First-principles data

Crystal, Space group, Theory, Remark, Incompressibility [GPa], experimental value
Si, Ia-3, spline MEAM (force field), -, 213, "bulk modulus 117 GPa (Si-III (bc8), pressure derivative fixed at 5, compression)"
TaNbTiN3, P-62c, PET-OMat-S (machine-learned potential), -, 272, -
W3VGeSi7, I4mm, PET-OMAD-S (machine-learned potential), -, 202, -
Y4GaAlSb6, Pm, PET-OMat-S (machine-learned potential), -, 25, -
cinnabar (HgS), P3221, DFT-LDA, -, 39, "bulk modulus 19.4 GPa (cinnabar, powder, compressibility data)"
HfAlTaN3, P3m1, PET-OMat-S (machine-learned potential), -, 259, -
CsCl-type NiMn, -, PET-OMat-S (machine-learned potential), -, 162, -
InGaAs2, P3m1, GGA-PBE, -, 53, -
zinc-blende GaAs, F-43m, GGA-PBEsol, -, 69, bulk modulus 78.4 GPa (zincblende)
HgZnSe2, P3m1, SevenNet-l3i5 (machine-learned potential), -, 47, -
HfZrGe2O8, I-4m2, GGA-PBEsol, -, 211, -
InN, F-43m, GFN1-xTB (tight binding), -, 77, InN (P63mc): bulk modulus 126 GPa (powder)
Al2PAs, R3m, PET-MAD-S 1.6 (machine-learned potential), -, 73, -
Li5Cl4Br, I4/mmm, GGA-PBEsol, -, 33, -
wurtzite SiGe, P63mc, GGA-PBEsol, -, 81, -
MnGeO3, R3c, rigid-ion Morse (force field), doubtful, 211, -